{"compound": "Fe5Rh4Co", "space_group": "P4/m", "method": "AM05", "net magnetic moment μ [μB/atom]": 2.13}
{"compound": "LiMg2", "space_group": "P63/mmc", "system": "-1% uniaxial strain along [0001]", "method": "PBE", "unit cell dimension a [angstrom]": 3.155, "c lattice constant [angstrom]": 14.97, "density ρ [g/cm3]": 1.429, "average distance from each atom to its closest neighbor [angstrom]": 3.043, "d_min(Li–first shell) [angstrom]": 3.043, "maximum first-shell bond length around lithium [angstrom]": 3.155}
{"compound": "Cd6SSe2Te3", "space_group": "Cm", "method": "Stillinger-Weber (force field)", "G_VRH [GPa]": 25.17, "Hill Young's modulus EH [GPa]": 64.34}
{"compound": "tungsten mononitride", "space_group": "I4/mmm", "system": "+2.4% isotropic strain within the (001) plane", "method": "PET-OMAD-S (machine-learned potential)", "cell volume per atom [Å^3/atom]": 11.7, "measured": "unstrained WN (P-6m2): volume 10.23 Å³/atom (diffraction)"}